Simulation summary

When GaAl₂B₃N₆ in Cm is calculated with HSE06@PBE, the computed energy band gap is 4.40 eV.
We ran PBE on Ga_Al× (site 1 of 2) in AlGaInN₃ in P3m1 (36-atom cell) and found that its mean radial shift ⟨Δr⟩ of the defect's first neighbours (negative if inward) is 0.059 Å and its max. displacement of host atoms is 0.059 Å.
When Mg₃CdO₄ in Pm is calculated with HSE06@PBE, the computed largest gap near E_F is 3.250 eV and the computed occupied-unoccupied gap is 3.250 eV.
We ran r2SCAN on the (110) surface of zinc-blende AlP in F-43m (15.5 Å film) and found that its specific surface energy is 1.04 J/m^2.
When VSe (11-20) in P6₃/mmc (5.5 Å film) is calculated with PBE (remark: not the ground state), the mean density of states in a window of roughly ±0.4 eV centred on E_F is 0.599 states/eV per atom, the spin polarization near the Fermi level is 22.94 % and the largest local magnetic moment (spin contribution) is 2.275 Bohr magnetons.
We ran PBE on LiP₅ in Pna2₁ and found that its computed energy band gap is 1.25 eV.
When Zr₂Hf₂CN₃ in R3m is calculated with PBE, the a is 3.251 Å and the unit-cell parameter c is 31.84 Å.
When a 2D sheet of In₂TeSe in P6₃mc (1 layer) is calculated with r²SCAN+D3(BJ) (remark: doubtful), the EA is 4.03 eV.
When 4H-SiC (10-10) in P6₃mc (5.3 Å film, hydrogen-capped) is calculated with rev-vdW-DF2 (remark: doubtful: it includes the strain energy of another functional's geometry), the excess energy per unit surface area vs. the bulk and free H₂ molecules is 0.223 J/m^2.
When InAlMg₂ in P2/m is calculated with PET-MAD-S 1.6 (machine-learned potential), the volume per atom is 20.9 Å³/atom.
When Co substituting for Mo in Mo in Im-3m (1 in 32) is calculated with PBEsol, the a is 3.119 Å, the mean distance between the dopant and its 8 nearest neighbours is 2.703 Å and the volume change per atom is -0.842 %.
We ran PBEsol on BiSc₂LaO₆ in R3 and found that its formation enthalpy is -3.04 eV/atom.
We ran SevenNet-0 (machine-learned potential) on Zn_Cu in AlCuNi₆ in P4/mmm (1 in 4) and found that its substitution energy is -0.59 eV.
When v_S× (3-fold site) in a sheet of Cd₂SbPS₆ (30-atom cell) is calculated with PBEsol, the thickness between the outermost atoms is 3.716 Å and the max. displacement of host atoms is 0.425 Å.
We ran r²SCAN+rVV10 on a 2D sheet of WS₂ in P6₃/mmc (1 layer) and found that its formation enthalpy is -0.90 eV/atom.
We ran PBEsol on wurtzite ZnTe (10-10) (3.7 Å film) and found that its computed energy band gap is 2.20 eV. Experimentally, ZnTe (P63mc) has a band gap of 2.3 eV (nanostructure, micro-photoluminescence of single nanowires at room temperature).
When Ga3PAsSb in P3m1 is calculated with PET-OMAD-S (machine-learned potential), the bulk modulus K is 61 GPa.
When TaSi₂C₃ in P3m1 is calculated with PBEsol, the computed energy band gap is 0.00 eV.
When Ge₂BiSbTe₅ in Cm is calculated with PET-OMat-S (machine-learned potential), the volume per atom is 33.3 Å³/atom.
We ran PBE+D3(BJ) on a 2D sheet of Janus PtSSe in P3m1 (2 layers) and found that its computed direct band gap is 0.869 eV.
When GaInS₃ in R32 is calculated with GW (G₀W₀@PBE), the computed energy band gap is 1.12 eV. In the lab, GaInS3 (P61) shows a band gap of 2.73 eV (imaging spectroscopic ellipsometry).
We ran LDA on a 2D sheet of SnSb₂Te₄ in R-3m (2 layers) and found that its computed energy band gap is 0.27 eV.
We ran LDA on the (0001) surface of ScInO3 in R-3 (19.2 Å film) (remark: doubtful: it includes the strain energy of another functional's geometry) and found that its specific surface energy is 1.46 J/m^2.
We ran PBE on ε-Ti₂N (001) (7.5 Å film) (remark: doubtful: it includes the strain energy of another functional's geometry) and found that its specific surface energy is 2.71 J/m^2.
We ran r2SCAN on MoWO₆ in Pm (remark: doubtful) and found that its hole effective mass m_h* harmonically averaged over directions is 1.746 m_0.
We ran LDA on S_Cl (13-fold site) in CaBaF₂Cl₂ in P4mm (25% S) and found that its a is 4.066 Å, its unit-cell parameter c is 6.872 Å, its mean distance between the dopant and its 13 nearest neighbours is 3.310 Å and its volume change per atom is 0.993 %.
We ran PBE on the (010) surface of In3P2Sb in Imm2 (12.9 Å film) and found that its EA is 4.12 eV.
We ran PBE on Nb_Sn (site 1 of 3) in Sn₃GeSi₂N₈ in Pm (1 in 6) and found that its substitution energy is -1.86 eV.
We ran HSEsol on a 2D sheet of BiInBr₆ and found that its EA is 3.88 eV.
We ran PET-OMat-S (machine-learned potential) on v_C× in ZrHfCN in P3m1 (36-atom cell, from the pure elements) and found that its E_f is 1.02 eV.
When Ni_Sn× (11-fold site) in Sn₄Ni₇ in P-6m2 (33-atom cell) is calculated with r2SCAN, the mean density of states in a window of roughly ±0.4 eV centred on E_F is 0.651 states/eV per atom and the spin polarization near the Fermi level is -12.87 %.
When Ca₃SiO in Pm-3m is calculated with PBE (remark: doubtful), the speed of sound (longitudinal, polycrystalline) is 6.941 km s⁻¹, the transverse acoustic velocity v_T in polycrystalline form is 4.344 km s⁻¹ and the elastic-constant Debye temperature T_D is 516.8 K.